DFT results

Task: estimate the AM05 result for Ir5Al7 in P3m1 (on the lattice of Ir5Co7).
Answer: electronic DOS in a window of about ±0.4 eV centered on the Fermi energy 0.412 states/eV per atom

Q: What does PET-OMat-S (machine-learned potential) give for hexagonal U₂NiAgSn₂ in P6̄m2?
A: The isotropic shear modulus μ (Hill approximation) is 43.14 GPa, the Young's modulus (Voigt–Reuss–Hill average) is 112.1 GPa, the single-crystal elastic constant C11 is 151.5 GPa, the single-crystal elastic constant C12 is 90.56 GPa, the single-crystal elastic constant C13 is 61.00 GPa and the single-crystal elastic constant C33 is 122.2 GPa.

Q: What does HSE06 give for trigonal Co₂AlSn₂ in P3̄m1?
A: The formation energy from the elements is 0.02 eV/atom.

Q: What does r2SCAN give for orthorhombic W₂B₃ in Imm2 (+1% biaxial strain in the (100) plane)?
A: The volume is 9.9 A^3/atom.

Task: estimate the PBEsol result for trigonal GaAlNSb in P3m1.
Answer: formation energy from the elements 0.03 eV/atom

Q: What does rVV10 give for Pb4H6Cl10Si4 in P-1 (-3.6% uniaxial strain along [100])?
A: The computed smallest direct gap is 1.891 eV.

Experiment gives AgCd2GaS4 (Pmn21) a volume of 23.30 Å³/atom (293 K, diffraction).
Task: estimate the r2SCAN result for AgCd2GaS4 in I-42m.
Answer: volume 23.5 A^3/atom

Q: What does r2SCAN give for ScNbZn4 in F-43m?
A: The electronic DOS in a window of about ±0.2 eV centered on the Fermi energy is 1.425 states/eV per atom.

Q: What does PBEsol give for orthorhombic Au₂CdGeSe₂Te₂ in Fmm2 (on the lattice of Ag2CdGeSe2Te2)?
A: The electronic DOS in a window of about ±0.2 eV centered on the Fermi energy is 0.165 states/eV per atom.

Task: estimate the r2SCAN result for Nb3Ni4 in I4/mmm (+1.5% biaxial strain in the (110) plane).
Answer: strain component in the direction normal to (110) -1.249 %

Task: estimate the MACE-MPA-0 (machine-learned potential) result for AgAuGa2S8 in P-1.
Answer: volume 20.3 A^3/atom

Q: What does PBEsol give for hexagonal Ta₂RuAl₃ in P6₃/mmc?
A: The electronic DOS in a window of about ±0.4 eV centered on the Fermi energy is 0.639 states/eV per atom.

Q: What does mBJ give for tetragonal Sc₅AgSe₈ in I4̄?
A: The direction-averaged hole mass mh (harmonic mean) is 0.927 m0.

Task: estimate the HSE06 result for monoclinic VZnCd₂Sn₃ in C2/m (remark: not the ground state; doubtful: it includes the strain energy of another functional's geometry).
Answer: formation energy from the elements 0.16 eV/atom

Measurements on unstrained HgSe (F-43m) find a band gap of 0.0 eV (zero-gap material).
Task: estimate the HSE06 result for trigonal HgSe in P3₂21 (+1.6% uniaxial strain along [1-100]).
Answer: computed smallest direct gap 2.115 eV

Q: What does r2SCAN+D3(BJ) give for rhombohedral CS₁₄ in R3̄m?
A: The computed band gap is 2.63 eV.